Simulation summary

At the r²SCAN level, GaAl<sub>2</sub>Pt<sub>9</sub> [P-3m1, No. 164] shows a ρ<sub>calc</sub> of 17.59 g/cm3, an average nearest-neighbour interatomic distance of 2.742 Å, a length of lattice vector a of 5.511 Å, a unit-cell edge length c of 6.744 Å, an average bond length from Al to its 12 closest atoms of 2.752 Å and an average bond length from Ga to its 12 closest atoms of 2.761 Å.

At the r²SCAN level, brownmillerite Sr2In2O5 [Ima2] (+1.6% uniaxial strain along [100], other dimensions held) shows a computed band-gap energy of 1.41 eV.

At the HSE06 level, Rh<sub>5</sub>Zr [P2/m, No. 10] shows a V/N of 14.5 Å^3/atom.

According to r2SCAN+D3(BJ), LuSbO4 [I41/a] (remark: without LO-TO splitting) has a highest optical phonon frequency at Γ of 747 1/cm.

At the GGA-PBEsol level, fluorite-type platinum dialuminide shows a V/N of 17.1 Å^3/atom. In experiments on PtAl2 (Fm-3m), the volume is 17.20 Å³/atom (diffraction).

According to HSE06, Ag2CuAl [P4/mmm] has a V/N of 15.5 Å^3/atom.

At the optB88-vdW level, rock-salt HfN [Fm-3m] shows a DOS within ~0.2 eV of E<sub>F</sub> of 0.306 states/eV per atom and an average v<sub>F</sub> of 10.78 10⁵ m/s.

At the HSE06 level, BiSrRbBr<sub>6</sub> [P312, No. 149] shows a C33 of 8.35 GPa, a C44 of 4.09 GPa, a Poisson's ratio (Voigt–Reuss–Hill average) of 0.324, an isotropic aggregate V<sub>P</sub> of 1.986 km/s, a polycrystalline transverse sound velocity of 1.013 km/s and a Debye temperature (elastic) of 96.44 K.

At the PET-OMat-S (machine-learned potential) level, anti-CdI2-type dititanium oxide (under +4.5% shear between [11-20] and [1-100]) shows an energy difference ΔE with respect to the unstrained lattice of 8.325 meV atom⁻¹ and a shear stress σ<sub>s</sub> of 5.049 GPa.

According to BEEF-vdW, ZnSr<sub>2</sub>O<sub>3</sub> [Immm, No. 71] (remark: without LO-TO splitting) has a highest optical phonon frequency at Γ of 501 1/cm.

According to PBE0, BaTe [Pm-3m] has a V/N of 37.6 Å^3/atom. When BaTe (Fm-3m) is measured, the volume is 42.62 Å³/atom (diffraction).

According to GGA-PBEsol, CdMgS<sub>2</sub> [C2/m, No. 12] has a static k value of 9.0.

At the SCAN+rVV10 level, CuV<sub>2</sub>O<sub>6</sub> (copper metavanadate) [P-1, No. 2] (-0.5% [001] uniaxial strain) shows a computed band-gap energy of 1.73 eV.

According to r²SCAN, Ta2CSi [Pmn21] has a DOS within ~0.2 eV of E<sub>F</sub> of 0.300 states/eV per atom.

According to r2SCAN+D3(BJ), SbS2 [P21] (on the lattice of AsS2) has an average nearest-neighbour interatomic distance of 2.316 Å and an average distance from the Sb site to its 3 nearest neighbors of 2.553 Å.

According to HSE06, CrVO4-type GaPO4 [Cmcm] (on the lattice of AlPO4) has a computed band-gap energy of 5.72 eV. As measured, unstrained GaPO4 (P3121) has a band gap of 7.1 eV.

At the GGA-PBEsol level, W2IrRh [Cmmm] shows a polycrystalline transverse sound velocity of 3.175 km/s and a Debye temperature (elastic) of 430.1 K.

According to GGA-PBEsol, ZnSiO<sub>3</sub> (zinc metasilicate) [R3c, No. 161] (remark: doubtful) has a mean phonon thermal conductivity κ<sub>ph</sub> at a temperature of 300 K of 10.45 W/(m K), a phonon thermal conductivity along the c-axis at 300 K of 10.73 W/(m K) and an isotropic average of the lattice thermal conductivity tensor at 300 K in the absence of isotopic disorder of 10.65 W/(m K).

According to r²SCAN, LiPdZr<sub>4</sub> [P4/mmm, No. 123] has a DOS within ~0.2 eV of E<sub>F</sub> of 0.515 states/eV per atom.

According to GFN1-xTB (tight binding), MoNbS<sub>3</sub>Se [P3m1, No. 156] (-1.5% [11-20] uniaxial strain) (remark: doubtful: it relaxed to a cell whose proportions differ from the given one's by over 8%) has a V/N of 17.1 Å^3/atom.

At the r²SCAN level, MoTi<sub>5</sub> [Cmmm, No. 65] (lattice fixed to that of V<sub>5</sub>Mo) shows an average nearest-neighbour interatomic distance of 2.545 Å and a d<sub>avg</sub> (Ti site to first-shell neighbours) of 2.708 Å.

At the HSE06 level, Cd<sub>4</sub>S<sub>3</sub>Te [Cm, No. 8] (-1% [100] uniaxial strain) shows a lowest zone-centre optic mode frequency (negative when imaginary) of 34.27 1/cm.

At the GGA-PBEsol level, SrCl<sub>4</sub> [P-1, No. 2] (remark: without LO-TO splitting) shows a highest optical phonon frequency at Γ of 361 1/cm.

At the HSE06 level, Zn<sub>4</sub>Hg<sub>3</sub>Se<sub>7</sub> [I-4m2, No. 119] (lattice fixed to that of Hg<sub>3</sub>Zn<sub>4</sub>S<sub>7</sub>) shows a computed band-gap energy of 1.48 eV.